Calculations on ordered Pd<sub>3</sub>AuZn<sub>1.5</sub>Cd<sub>0.5</sub> (space group I4mm, tetragonal) with TM yield a density of states within about 0.4 eV of the Fermi level of 0.256 states/eV per atom.

With PET-OMat-S (machine-learned potential), we obtain for NaGeSb (space group P6<sub>3</sub>mc, hexagonal) (biaxially strained by +2% in the (0001) plane, cell otherwise fixed) a lowest optical phonon at the zone centre (negative if imaginary) of 27.52 cm⁻¹.

Calculations on orthorhombic stannous sulfide (space group Pnma, orthorhombic) (biaxially strained by +3% in the (001) plane) with MACE-MPA-0 (machine-learned potential) (remark: without LO-TO splitting) yield a highest zone-center phonon of 284 cm-1.

Calculations on alpha-plumbic oxide (under +3.6% shear between [001] and [100]) with DFT (PBEsol) (remark: without LO-TO splitting) yield a highest zone-center phonon of 599 cm-1. When unstrained PbO2 (P42/mnm) is measured, the highest zone-centre phonon is 653 cm⁻¹ (Raman).

Calculations on Hf<sub>2</sub>NiSn<sub>3</sub> (space group R-3m, rhombohedral) with DFT (LDA) yield a volume of 19.1 Å³/atom.

Calculations on Ca4Bi6O13 (space group Amm2) with DFT (PBEsol) (remark: doubtful) yield an electron effective mass of 0.41 m_e.

With DFT (LDA), we obtain for NaIn<sub>2</sub>I<sub>3</sub> (space group Immm, orthorhombic) (biaxially strained by -3% in the (010) plane) a mean electronic relative permittivity of 7.723 and a long-wavelength refractive index (mean over directions) of 2.779.

Calculations on CuBiS2 (space group Pnma) with hybrid DFT (HSE06) yield a computed band gap of 1.33 eV. Measurements on it find a band gap of 1.65 eV (approximate value).

Calculations on AgIn<sub>2</sub>AsS<sub>2</sub> (space group I-4m2, tetragonal) with DFT (PBEsol) yield a shear modulus (Hill average) of 18.74 GPa, a Young's modulus (Hill average) of 50.91 GPa, an elastic constant C11 of 95.15 GPa, an elastic constant C12 of 35.24 GPa, an elastic constant C13 of 51.28 GPa and an elastic constant C33 of 72.99 GPa.

Calculations on Sr3AlO (space group Pm-3m) (on the lattice of Sr3InO) with DFT (LDA) (remark: without LO-TO splitting) yield a highest zone-center phonon of 250 cm-1.

Calculations on Ta<sub>4</sub>W<sub>4</sub>TiRu (space group P-1, triclinic) with DFT (PBEsol) yield a formation energy of -0.12 eV/atom.

Calculations on CoIrPt<sub>4</sub> (space group C2/m, monoclinic) with HISS yield a magnetic moment of 0.86 μB/atom.

With DFT (PBEsol), we obtain for B<sub>2</sub>NP (space group Pmc2<sub>1</sub>, orthorhombic) (remark: doubtful) a static dielectric constant of 10.9.

With PET-OMAD-S (machine-learned potential), we obtain for stannite-type Cu<sub>2</sub>HgSiTe<sub>4</sub> a shear modulus (Hill average) of 19.15 GPa, a Young's modulus (Hill average) of 51.33 GPa, an elastic constant C11 of 70.59 GPa, an elastic constant C12 of 45.52 GPa, an elastic constant C13 of 46.26 GPa and an elastic constant C33 of 65.22 GPa.

With MN15, we obtain for AlB<sub>2</sub>N<sub>3</sub> (space group Imm2, orthorhombic) a computed band gap of 6.09 eV.

Calculations on CaIn<sub>2</sub>O<sub>4</sub> (calcium indium oxide) (space group Fd-3m, cubic) with DFT (PBEsol) yield a volume of 14.2 Å³/atom.

With r2SCAN50, we obtain for KNa<sub>2</sub>P (space group R3m, rhombohedral) a computed smallest direct gap of 2.496 eV.

With DFT (PBEsol), we obtain for Cd2MgSeTe2 (space group Imm2) (remark: without LO-TO splitting) a highest zone-center phonon of 263 cm-1.

Calculations on AgZnAsO<sub>4</sub> (space group I-4, tetragonal) with DFT (r2SCAN) yield a formation energy of -1.24 eV/atom.

With DFT (r2SCAN), we obtain for In<sub>2</sub>Ga<sub>3</sub>N<sub>4</sub>Sb (space group R3m, rhombohedral) a volume of 16.6 Å³/atom.

Calculations on BaPb<sub>3</sub>S<sub>4</sub> (space group Cmmm, orthorhombic) (-0.8% uniaxial strain parallel to [010]) with PET-MAD-S 1.6 (machine-learned potential) yield a volume of 28.2 Å³/atom.

With PET-OMat-S (machine-learned potential), we obtain for In<sub>3</sub>Al<sub>3</sub>NP<sub>5</sub> (space group P3m1, trigonal) a shear modulus (Hill average) of 39.04 GPa, a Young's modulus (Hill average) of 99.98 GPa, an elastic constant C11 of 133.3 GPa, an elastic constant C12 of 48.71 GPa, an elastic constant C13 of 41.51 GPa and an elastic constant C33 of 153.3 GPa.

With DFT (PBEsol), we obtain for ordered In<sub>0.5</sub>Ga<sub>0.5</sub>P<sub>0.25</sub>As<sub>0.75</sub> (space group Fmm2, orthorhombic) a volume of 24.6 Å³/atom.

With r2SCAN+D3(BJ), we obtain for KCaClBr2 (space group Cmcm) a volume of 29.9 Å³/atom.

With PET-OMat-S (machine-learned potential), we obtain for SrLa<sub>2</sub>Ag (space group P4mm, tetragonal) a formation energy of -0.11 eV/atom.

Calculations on BeZnSeTe (space group P3m1, trigonal) with DFT (PBEsol) yield a mean electronic relative permittivity of 7.384, a mean lattice thermal conductivity at 300 K of 20.94 W/(m K), a lattice thermal conductivity across the c axis at 300 K of 22.63 W/(m K), a lattice thermal conductivity along the c axis at 300 K of 17.55 W/(m K), a mean lattice thermal conductivity at 300 K with a single isotope of each element of 23.04 W/(m K) and a long-wavelength refractive index (mean over directions) of 2.717.

Calculations on Rb<sub>2</sub>NbMnF<sub>6</sub> (space group Fm-3m, cubic) with PBEsol+SOC yield a largest spin moment on one atom of 4.439 μB and a largest orbital moment on one atom, in size of 0.072 μB.

Calculations on NbNi<sub>6</sub>Ge (space group P-6m2, hexagonal) with DFT (r2SCAN) yield a density of states within about 0.2 eV of the Fermi level of 0.412 states/eV per atom.

Calculations on ScMgLa2 (space group Pmm2) with HSEsol yield a computed band gap of 0.00 eV.

Calculations on Ta<sub>2</sub>S<sub>5</sub> (space group C2/c, monoclinic) with vdW-DF3-opt2 (remark: doubtful: it includes the strain energy of another functional's geometry) yield a formation energy of -0.93 eV/atom.

With r2SCAN+D3(BJ), we obtain for ordered InSbS<sub>1.5</sub>Se<sub>1.5</sub> (space group R3m, rhombohedral) (fixed Bi<sub>2</sub>Sb<sub>2</sub>S<sub>3</sub>Se<sub>3</sub> cell) (remark: without LO-TO splitting) a highest zone-center phonon of 261 cm-1.

With HISS, we obtain for CsPb<sub>2</sub>F<sub>5</sub> (space group I4/mmm, tetragonal) a computed band gap of 5.28 eV.